Formula; Space group; System; Functional; Remark; Result; expt.
CsKS; P42/mmc, #131; -; GGA-PBEsol; -; static permittivity 8.2; -
Ti4N2PSe; P-6m2, #187; -; MACE-MPA-0 (machine-learned potential); without LO-TO splitting; top optical phonon 454 cm-1; -
ZnY2ScC; P4/mmm; -; LDA; -; density of states within about 0.2 eV of the Fermi level 0.839 states/eV per atom; -
ordered GaP0.8Sb0.2; I-4m2, #119; lattice fixed to that of Ga5As4Sb; HSE; without LO-TO splitting; top optical phonon 345 cm-1; -
NaBeP; P63/mmc, #194; -; SCAN; -; volume 16.9 Å³/atom; -
ditantalum silicide; I4/mcm, #140; (001) biaxial strain, ε_∥ = +3%, ε_⊥ = 0; PET-OMAD-S (machine-learned potential); -; "energy relative to the unstrained cell 36.48 meV/atom; mean in-plane stress, positive in tension 11.55 GPa"; -
TlHfS2Cl; P21/m, #11; under uniaxial strain of -3% in the [010] direction; GGA-PBEsol; -; volume 25.1 Å³/atom; -
Ag3In3Te5Se; Cm, #8; -; PET-OMAD-S (machine-learned potential); -; "shear modulus (Hill average) 21.54 GPa; Young's modulus (Hill average) 57.40 GPa; highest zone-centre vibration of the computed cell 136.3 cm⁻¹; energy of mixing from AgInSe2 and AgInTe2 in the R-3m structure 5.453 meV/atom; Poisson's ratio (Hill average) 0.332; longitudinal speed of sound in a polycrystal 3.371 km/s"; -
Al3P2As; I-4m2, #119; biaxial ε_∥ = +0.5%, (001) plane; r²SCAN; -; strain normal to the (001) plane -0.488 %; -
Zr3N2; R-3m, #166; lattice fixed to that of Ti3N2; GGA-PBEsol; without LO-TO splitting; top optical phonon 727 cm-1; -
WCoPt; Imm2, #44; under uniaxial strain of +2% in the [010] direction; GGA-PBEsol; -; "density of states within about 0.2 eV of the Fermi level 0.817 states/eV per atom; mean Fermi velocity 3.919 10⁵ m/s; energy relative to the unstrained cell 3.600 meV/atom; uniaxial stress, positive in tension 4.363 GPa"; -
HfTaCN; Pmma, #51; -; r²SCAN; -; volume 11.4 Å³/atom; -
TlAsF4; C2, #5; -; r²SCAN; -; static permittivity 12.2; -
CsK2Na2H5; C2/m; -; HSE; -; computed band gap 3.57 eV; -
ordered PbSe0.5Te0.5; Pmm2, #25; -; GGA-PBEsol; -; energy of formation -0.43 eV/atom; -
BaAu2In; R-3m, #166; -; GGA-PBEsol; -; volume 26.8 Å³/atom; -
CuPt-type In0.5Al0.5P; -; at 3 GPa; GW (G₀W₀@PBEsol); -; computed band gap 1.91 eV; In0.5Al0.5P (alloy, F-43m): smallest direct gap = 2.61 eV (film, 6e+17 carriers per cm³, p-type cladding layer in laser structure, photoreflectance)
BaAuSn; P63/mmc; -; r²SCAN; -; "density of states within about 0.2 eV of the Fermi level 0.926 states/eV per atom; Drude plasma energy (mean over directions) 4.121 eV; Drude plasma energy (in the basal plane) 4.949 eV; Drude plasma energy (along c) 1.402 eV; resistivity times mean free path, ρλ (mean over directions) 16.13 10⁻¹⁶ Ω m²; resistivity times mean free path, ρλ (in the basal plane) 11.69 10⁻¹⁶ Ω m²"; -
CaInVF6; P312, #149; under uniaxial strain of -2.25% in the [0001] direction; PBEsol+DMFT; -; "largest lasting moment of a d shell in the paramagnet 1.965 μB; largest instantaneous moment of a d shell 2.081 μB"; -
Y3Sc2InN6; P4/mmm; -; PET-MAD-S 1.6 (machine-learned potential); -; energy of formation -1.67 eV/atom; -
aluminum thiophosphate; I-4, #82; biaxial ε_∥ = -3%, (001) plane; r²SCAN; -; volume 22.1 Å³/atom; unstrained AlPS4 (P222): volume = 23.99 Å³/atom (diffraction)
ScTlSnBr6; P312, #149; -; r²SCAN; -; "lattice constant a 7.358 Å; lattice constant c 6.978 Å; density 4.301 g/cm³; mean distance to the nearest neighbour 2.772 Å; shortest distance from Sc to its first shell of neighbours 2.666 Å; longest distance from Sc to its first shell of neighbours 2.666 Å"; -
trirutile-type MgBi2O6; -; +3% strain along [001], no Poisson relaxation; GGA-PBEsol; -; "energy relative to the unstrained cell 9.400 meV/atom; uniaxial stress, positive in tension 7.577 GPa"; -
TiRh2; Cmmm, #65; biaxial ε_∥ = +1%, (001) plane; BEEF-vdW; -; volume 14.8 Å³/atom; -
ZnSiN2; R3m; -; GGA-PBEsol; without LO-TO splitting; top optical phonon 1000 cm-1; -
In4Al2PAs5; P3m1, #156; -; revTPSS; -; mean electron mass 0.05 m_e; -
BaCa3Te4; Cmmm; -; r²SCAN; -; static permittivity 12.5; -
TaIrRhAl; I-4m2, #119; -; GGA-PBEsol; -; energy of formation -0.76 eV/atom; -
Ba2AlAu; P3m1, #156; -; r²SCAN; -; "density of states within about 0.2 eV of the Fermi level 1.103 states/eV per atom; mean Fermi velocity 2.572 10⁵ m/s; Drude plasma energy (mean over directions) 2.467 eV; Drude plasma energy (in the basal plane) 2.574 eV; Drude plasma energy (along c) 2.239 eV; resistivity times mean free path, ρλ (mean over directions) 24.77 10⁻¹⁶ Ω m²"; -
Ba2SrCaTa2O9; P-3m1, #164; -; r²SCAN; -; "density 6.954 g/cm³; mean distance to the nearest neighbour 2.170 Å; lattice constant a 5.854 Å; lattice constant c 7.307 Å; mean distance from Ba to its 12 nearest neighbours 2.975 Å; mean distance from Sr to its 12 nearest neighbours 2.899 Å"; -
BaAg3Sn; Fmm2, #42; -; optPBE-vdW; -; density of states within about 0.4 eV of the Fermi level 0.455 states/eV per atom; -
Al4PAsSb2; Amm2; -; r²SCAN; -; mean electron mass 0.22 m_e; -